First-principles data

We ran DFT (r2SCAN) on Ga2Al2N3As [No. 156] and found that its cell volume per atom is 13 A^3/atom. We ran DFT (r2SCAN) on CsPbTlCl6 [P312] (+2% biaxial strain in the (11-20) plane) and found that its cell volume per atom is 39 A^3/atom. We ran MS2 on WZnAl2 [No. 119] and found that its cell volume per atom is 14 A^3/atom. We ran hybrid DFT (HSE06) on Ba4N2FI [No. 166] and found that its cell volume per atom is 27 A^3/atom. We ran HSE03 on La2IrTe [No. 166] and found that its cell volume per atom is 30 A^3/atom. When CaCd2O3 [No. 164] is calculated with PET-OMAD-S (machine-learned potential), the cell volume per atom is 13 A^3/atom. When InGaTe [P3m1] (+1% uniaxial strain along [0001]) is calculated with DFT-LDA, the cell volume per atom is 26 A^3/atom. We ran DFT (PBEsol) on SrWO4 [No. 36] and found that its cell volume per atom is 13 A^3/atom. When Hf3Ru2Pt [No. 123] is calculated with DFT (r2SCAN), the cell volume per atom is 17 A^3/atom. When HfRuNiSi2 [No. 119] is calculated with rVV10, the cell volume per atom is 15 A^3/atom. When IrWO4 [I41md] is calculated with TM (remark: doubtful), the cell volume per atom is 11 A^3/atom. We ran r2SCAN+SOC on Pb3SnS2Te2 [No. 156] (at 6 GPa) and found that its cell volume per atom is 27 A^3/atom. We ran rev-vdW-DF2 on V2Al [No. 139] and found that its cell volume per atom is 14 A^3/atom. When CaSr3S4 [No. 123] ((100) biaxial strain, ε = +3%) is calculated with DFT (PBEsol), the cell volume per atom is 27 A^3/atom. We ran HSE06+D3(BJ) on Pt5S3Se5Te2 [No. 156] ((0001) biaxial strain, ε = -3%) (remark: doubtful: it relaxed to a cell whose proportions differ from the given one's by over 8%) and found that its cell volume per atom is 19 A^3/atom. We ran r2SCAN+D3(BJ)-ATM on Ru2Pt [Immm] and found that its cell volume per atom is 14 A^3/atom. When chalcopyrite ZnSnAs2 (-1.6% [001] uniaxial strain) is calculated with hybrid DFT (HSE06), the cell volume per atom is 25 A^3/atom. In the lab, unstrained ZnSnAs2 (I-42d) shows a volume of 25.04 Å³/atom (diffraction). We ran DFT (r2SCAN) on KLi2P [Pmmn] and found that its cell volume per atom is 22 A^3/atom. When PtSSe [No. 10] is calculated with rVV10, the cell volume per atom is 21 A^3/atom. We ran PET-OMAD-S+D3(BJ) (machine-learned potential) on YInCu2O4 [P-6m2] (2 + 2 superlattice) and found that its cell volume per atom is 14 A^3/atom. We ran r2SCAN+D3(BJ) on ZrAuCl6 [No. 2] and found that its cell volume per atom is 25 A^3/atom. We ran hybrid DFT (HSE06) on Na2AgNbO4 [I-42m] and found that its cell volume per atom is 16 A^3/atom. When Cs2ScAlTe4 [No. 5] ((001) biaxial strain, ε = +3%) is calculated with DFT (PBEsol), the cell volume per atom is 43 A^3/atom. We ran DFT (PBEsol) on ZrTaN [No. 129] and found that its cell volume per atom is 14 A^3/atom. We ran hybrid DFT (HSE06) on NiBi2 [No. 12] and found that its cell volume per atom is 24 A^3/atom. When MnHgSe2 [No. 166] is calculated with DFT (r2SCAN), the cell volume per atom is 24 A^3/atom. When Al6Si5 [R-3c] (-2.4% biaxial strain in the (0001) plane) is calculated with r2SCAN+D3(BJ)-ATM, the cell volume per atom is 18 A^3/atom. When Sr2SSe [No. 123] ((110) biaxial strain, ε = -2.25%) is calculated with DFT (PBEsol), the cell volume per atom is 27 A^3/atom. We ran DFT (PBEsol) on stannite Cu2CdSnSe4 [No. 121] (+1.5% [001] uniaxial strain) and found that its cell volume per atom is 24 A^3/atom. As measured, unstrained Cu2CdSnSe4 (I-42m) has a volume of 24.26 Å³/atom (diffraction). We ran PBEsol+D3 on Rb2SiGeH6 [No. 6] and found that its cell volume per atom is 17 A^3/atom. We ran DFT (r2SCAN) on Lu6Pb3O2 [No. 139] and found that its cell volume per atom is 23 A^3/atom. When Ta3Ni2 [I4/mmm] is calculated with hybrid DFT (HSE06), the cell volume per atom is 15 A^3/atom.